| compound | symmetry | system | theory | remark | result | measured |
|---|---|---|---|---|---|---|
| As2CsF12Tl | P-1, triclinic | -1.2% biaxial strain in the (001) plane | PBE | - | longest Tl–X distance (X = first-shell neighbor) 3.197 Å; relative change in the (001) interplanar spacing 1.186 % | - |
| Cd4S2SeTe | C2/m, monoclinic | - | PBEsol | - | computed band gap Eg 0.00 eV | - |
| BiNaO6Ti2 | P4/mmm, tetragonal | - | LDA | doubtful: it includes the strain energy of another functional's geometry | ΔEf -2.69 eV/atom | - |
| BiSb | R3m, rhombohedral | - | HSE06 | doubtful: the gap is so narrow that the bands may be crossed or inverted | computed band gap Eg 0.09 eV | - |
| BaS2Sn | P2_1/c, monoclinic | - | r2SCAN | - | unit-cell parameter a 6.140 Å; b lattice parameter 12.32 Å; c-axis length 6.312 Å; volumetric mass density 4.481 g cm⁻³; average nearest-neighbor distance 2.710 Å; β (conventional cell) 96.29 ° | a = 6.092, b = 12.162, c = 6.246 Å (monoclinic, P21/c setting, powder XRD, on the paper's own axes), density 4.6298 g/cm³ (monoclinic, X-ray density) |
| wurtzite InP | - | - | LDA | - | C13 39.67 GPa; C33 140.5 GPa; C44 27.98 GPa; Voigt-Reuss-Hill Poisson ratio ν_VRH 0.296; empirical-model Hv 5.126 GPa; aggregate compressional wave velocity VP 4.879 km s⁻¹ | InP (F-43m): microindentation hardness 4.3 GPa (300 K), longitudinal speed of sound 5.16 km/s; InP (zincblende, F-43m): Poisson's ratio 0.369 (single crystal, 300 K, stress and transverse strain within {111} plane, from measured elastic constants, ultrasonic wave velocities) |
| sinoite (N2OSi2) | - | - | PBE | - | ΔEf -1.54 eV/atom | formation enthalpy -887.5 kJ/mol, or -1.84 eV/atom (sinoite, 298.15 K) |
| LiNiIn4 | I4/mcm | - | PBE | - | average volume per atom 20.7 Å^3/atom | - |